Simulation summary

DFT-PBEsol run on Pt2Si3C3Sn2 [P3m1], substitutional N impurity at the C site (N_C) (next to 1 Si), 1/12 substitution finished: length of lattice vector a = 3.200 Å, length of lattice vector c = 16.53 Å, mean shortest interatomic distance from the doping site = 1.772 Å, ΔV_atom/V_atom = -0.339 %
DFT-PBEsol run on Pt2Mo-type VNi2 [Immm], (010) surface, 7.0 Å film finished: theoretical band-gap energy = 0.0 eV
DFT-PBEsol run on FeCoO2 [P4/mmm], (110) facet, 4.2-Å-thick slab (remark: not the ground state; doubtful) finished: DOS near EF (about ±0.2 eV) = 0.699 states/eV per atom
DFT-r2SCAN run on ordered Si0.5Ge0.375Sn0.125 [P3m1] finished: DOS near EF (about ±0.4 eV) = 0.056 states/eV per atom
DFT-PBE run on InAs, thin film exposing the (110) face, approximately 13 Å thick, with Sb on the outermost As sites finished: E_vac − E_VBM = 4.5 eV
DFT-PBEsol run on CoNbO4 [C2/m], (100) facet, 17.3-Å-thick slab finished: mean NN distance = 1.821 Å, slab thickness between the outermost nuclei = 18.16 Å, minimum nearest-neighbour distance = 1.702 Å
DFT-PBEsol run on NaAlGe [P4/nmm] (remark: doubtful: it includes the strain energy of another functional's geometry) finished: E_form = -0.2 eV/atom
DFT-r2SCAN run on wurtzite MgO [P63mc], neutral O interstitial, 48-atom cell, O-rich finished: E_f = 1.4 eV
optB88-vdW run on B1 MgS, neutral S self-interstitial (S_i), in the magnesium-rich limit, using a cell of 32 atoms (remark: doubtful: it includes the strain energy of another functional's geometry) finished: E_f = 5.9 eV
DFT (LDA) run on Pt2Bi3Sb [R-3] finished: DOS near EF (about ±0.4 eV) = 0.325 states/eV per atom
MACE-MPA-0 (machine-learned potential) run on ordered SnCd0.5Zn0.5O2 [P4/mmm] finished: volume per atom = 15 Å³/atom
DFT-PBE run on ordered CdS0.6Se0.4 [R-3m] finished: length of lattice vector a = 3.957 Å, length of lattice vector c = 48.59 Å, ρ_calc = 6.170 g/cm^3, mean NN distance = 2.786 Å, minimum nearest-neighbour distance = 2.770 Å
SevenNet-l3i5 (machine-learned potential) run on ε-Fe, (0001) facet, 9.6-Å-thick slab finished: surface energy per unit area = 1.9 J m-2; vs lab value: Fe (Im-3m): mean surface energy = 2.1 J/m² (generally measured just below the melting point)
DFT-PBEsol run on rhombohedral Al4C3 [R-3m] finished: volume per atom = 11 Å³/atom; vs lab value: volume = 11.42 Å³/atom (diffraction)
DFT-HSE06 run on ordered Ge0.25Si0.75 [R3], neutral Si vacancy (V_Si) (site 3 of 5), periodic cell with 24 atoms (remark: doubtful: the moment doesn't fit the electron count, so bands are partly filled on this k-mesh) finished: theoretical energy gap between occupied and unoccupied states = 0.000 eV, total spin moment ms of the cell = 1.248 μ_B, maximum spin magnetic moment on a single atom = 0.202 μ_B
DFT-PBE run on GaSb [I-4m2], (100) facet, 8.3-Å-thick slab finished: electron work function = 4.5 eV; vs lab value: GaSb (F-43m): work function = 4 eV (single crystal, (100) face, p-type)
HSE06@PBE run on Pb3As2O8 [C2] finished: theoretical band-gap energy = 4.6 eV
DFT-PBEsol run on BaZnOS [Cmcm], (100) facet, 7.8-Å-thick slab finished: theoretical band-gap energy = 2.0 eV; vs lab value: bulk BaZnOS (Cmcm): optical gap = 3.9 eV (give or take 0.3, at an unstated temperature, by diffuse-reflectance spectroscopy)
DFT-HSE06 run on B2NP [R3m], (11-20) facet, 7.3-Å-thick slab finished: theoretical Eg (direct) = 1.815 eV
TPSS run on ordered In0.5Al0.5N [P3m1], neutral Li interstitial (Li_i), +1.5% biaxial strain in the (0001) plane of the ordered structure, 36-atom supercell, referenced to the pure elements (remark: doubtful: it includes the strain energy of another functional's geometry) finished: E_f = 0.8 eV
AM05 run on Mg2PdAg [Cmmm], substitutional Hg impurity at the Ag site (Hg_Ag), biaxial ε∥ = +1.2% on (110), doping level 1/8 (remark: doubtful: it includes the strain energy of another functional's geometry) finished: substitutional energy = -0.2 eV
WC run on TiNiSi [P-62m] finished: DOS near EF (about ±0.4 eV) = 0.605 states/eV per atom
DFT-PBE run on KO3Br [R3m], (11-20) facet, 9.1-Å-thick slab finished: theoretical band-gap energy = 4.3 eV
DFT (LDA) run on Sr2N [R-3m], (11-20) surface, 3.8 Å film (remark: doubtful: it includes the strain energy of another functional's geometry) finished: surface energy per unit area = 0.7 J m-2
DFT-PBEsol run on ordered Zr0.5Ti0.5Si0.5Ge0.5 [P21/m] finished: minimum nearest-neighbour distance = 2.490 Å
DFT-PBEsol run on In5P3Sb2 [R3m], (11-20) surface, 6.5 Å film finished: E_vac − E_VBM = 5.0 eV
DFT-PBEsol run on PdNiSi2 [Pmn21], (100) facet, 6.8-Å-thick slab finished: DOS near EF (about ±0.2 eV) = 0.394 states/eV per atom
PBE+D3(BJ) run on LiBiCl2Br2 [Cmmm], isolated sheet, 5-layer-thick film finished: conduction band minimum below the vacuum level = 4.2 eV
PET-OMAD-S+D3(BJ) (machine-learned potential) run on W2Mo2Te5Se3 [Cm] finished: E_form = -0.3 eV/atom
SCAN run on ordered Ba0.5Sr0.5Zr0.5Ti0.5O3 [F-43m] finished: theoretical band-gap energy = 3.0 eV
DFT-PBE run on rocksalt PbS, (110) facet, 8.3-Å-thick slab (remark: doubtful: it includes the strain energy of another functional's geometry) finished: surface energy per unit area = 0.2 J m-2
r²SCAN+rVV10 run on TaWS3Te [P3m1], neutral Te on the W site (Te_W), 24-atom supercell, referenced to the pure elements finished: E_f = 4.5 eV